Simulation summary

FeCr2O4 (space group Fd-3m); BLYP; volume per atom: 10.9 Å³ per atom [experiment: volume = 10.50 Å³/atom (diffraction)]